With MACE-MPA-0 (machine-learned potential), we obtain for Mn6AlGe in P-6m2 (remark: not the ground state) an arithmetic mean of the Voigt and Reuss shear moduli of 51.07 GPa, a VRH Young's modulus of 130.8 GPa, a C11 of 186.5 GPa, a C12 of 105.0 GPa, a C13 of 23.47 GPa and a C33 of 220.7 GPa.

Calculations on Zr2VCo2Cu in P1, #1 with PET-OMat-S (machine-learned potential) yield an arithmetic mean of the Voigt and Reuss shear moduli of 62.25 GPa, a VRH Young's modulus of 163.7 GPa, a max. Γ phonon freq. (computed cell) of 306.4 cm-1, an energy relative to the C2/m ordering of 3.040 meV per atom, a ν_H of 0.315 and a longitudinal sound speed in the polycrystalline material of 5.431 km/s.

Calculations on CsInBiH in P3m1, #156 with PBEsol yield an arithmetic mean of the Voigt and Reuss shear moduli of 11.28 GPa, a VRH Young's modulus of 28.58 GPa, a C11 of 49.57 GPa, a C12 of 18.22 GPa, a C13 of 11.40 GPa and a C33 of 21.49 GPa.

Calculations on MgSnF6 in P312 with r2SCAN yield an arithmetic mean of the Voigt and Reuss shear moduli of 37.21 GPa, a VRH Young's modulus of 91.36 GPa, a C11 of 83.58 GPa, a C12 of 30.76 GPa and a C13 of 40.97 GPa.

Calculations on CoBi2O6 in P-31m, #162 with SevenNet-l3i5 (machine-learned potential) yield an arithmetic mean of the Voigt and Reuss shear moduli of 28.01 GPa, a VRH Young's modulus of 76.06 GPa, a C11 of 173.7 GPa, a C12 of 99.33 GPa, a C13 of 54.43 GPa and a C33 of 96.91 GPa.

Calculations on orthorhombic CaTiO3 in Pnma with rigid-ion Morse (force field) yield an arithmetic mean of the Voigt and Reuss shear moduli of 101.9 GPa, a VRH Young's modulus of 257.9 GPa, a ν_H of 0.265, a longitudinal sound speed in the polycrystalline material of 8.911 km/s, a transverse acoustic velocity v_T in polycrystalline form of 5.036 km/s and an elastic-constant Debye temperature T_D of 744.5 K. Measurements on it find a shear modulus of 106 GPa (ultrasonic interferometry), a Poisson's ratio of 0.25 (perovskite), a longitudinal speed of sound of 8.84 km/s (perovskite, isotropic aggregate value), a transverse speed of sound of 5.07 km/s (perovskite, isotropic aggregate value) and a Debye temperature of 750 K.

With SevenNet-0 (machine-learned potential), we obtain for CdAuF5 in P-1, #2 an arithmetic mean of the Voigt and Reuss shear moduli of 10.96 GPa, a VRH Young's modulus of 28.05 GPa, a ν_H of 0.280, a longitudinal sound speed in the polycrystalline material of 2.567 km/s, a transverse acoustic velocity v_T in polycrystalline form of 1.419 km/s and an elastic-constant Debye temperature T_D of 180.9 K.

Calculations on Co2CuAl in P4/mmm, #123 with EAM (force field) yield an arithmetic mean of the Voigt and Reuss shear moduli of 35.55 GPa, a VRH Young's modulus of 93.95 GPa, a C11 of 106.9 GPa, a C12 of 81.61 GPa, a C13 of 73.09 GPa and a C33 of 120.5 GPa.

With PET-OMat-S (machine-learned potential), we obtain for Hf3Fe2Ni in I4/mmm, #139 (I4/mmm ordering, 67% unlike pairs) an arithmetic mean of the Voigt and Reuss shear moduli of 58.28 GPa, a VRH Young's modulus of 155.5 GPa, a max. Γ phonon freq. (computed cell) of 207.9 cm-1, an energy relative to the P4/mmm ordering of 7.247 meV per atom, a ν_H of 0.334 and a longitudinal sound speed in the polycrystalline material of 4.325 km/s.

With SevenNet-l3i5 (machine-learned potential), we obtain for Ni3AuCu2Sn2 in Amm2 an arithmetic mean of the Voigt and Reuss shear moduli of 29.46 GPa, a VRH Young's modulus of 82.17 GPa, a ν_H of 0.395, a longitudinal sound speed in the polycrystalline material of 4.014 km/s, a transverse acoustic velocity v_T in polycrystalline form of 1.673 km/s and an elastic-constant Debye temperature T_D of 230.8 K.

With PET-OMat-S (machine-learned potential), we obtain for Mg2CoCuN2 in Pmmm, #47 an arithmetic mean of the Voigt and Reuss shear moduli of 49.48 GPa, a VRH Young's modulus of 130.4 GPa, a max. Γ phonon freq. (computed cell) of 1012 cm-1, a ν_H of 0.318, a longitudinal sound speed in the polycrystalline material of 6.439 km/s and a transverse acoustic velocity v_T in polycrystalline form of 3.328 km/s.

Calculations on In3BAs4 in Cm, #8 with r2SCAN yield an arithmetic mean of the Voigt and Reuss shear moduli of 30.74 GPa, a VRH Young's modulus of 79.81 GPa, a ν_H of 0.298, a theoretical Vickers hardness (H_v, empirical model) of 4.642 GPa, a longitudinal sound speed in the polycrystalline material of 4.372 km/s and a transverse acoustic velocity v_T in polycrystalline form of 2.345 km/s.

With PET-OMAD-S (machine-learned potential), we obtain for MgCdZnHgS4 in Pmm2, #25 an arithmetic mean of the Voigt and Reuss shear moduli of 19.32 GPa, a VRH Young's modulus of 52.53 GPa, a ν_H of 0.359, a longitudinal sound speed in the polycrystalline material of 4.268 km/s, a transverse acoustic velocity v_T in polycrystalline form of 2.001 km/s and an elastic-constant Debye temperature T_D of 236.4 K.

With r2SCAN, we obtain for W2IrPtNi2 in P4mm, #99 (using the W2CoPtNi2 cell parameters) an arithmetic mean of the Voigt and Reuss shear moduli of 129.7 GPa, a VRH Young's modulus of 345.6 GPa, a C11 of 599.3 GPa, a C12 of 177.2 GPa, a C13 of 276.8 GPa and a C33 of 433.9 GPa.

Calculations on Sc2Pd3ZnSi4 in P-4m2, #115 with MACE-MPA-0 (machine-learned potential) yield an arithmetic mean of the Voigt and Reuss shear moduli of 32.17 GPa, a VRH Young's modulus of 89.06 GPa, a C11 of 150.9 GPa, a C12 of 105.9 GPa, a C13 of 116.2 GPa and a C33 of 185.4 GPa.

Calculations on LaMn2SiGeC in P4mm with PET-OMat-S (machine-learned potential) yield an arithmetic mean of the Voigt and Reuss shear moduli of 95.61 GPa, a VRH Young's modulus of 234.7 GPa, a C11 of 274.6 GPa, a C12 of 114.0 GPa, a C13 of 79.26 GPa and a C33 of 214.1 GPa.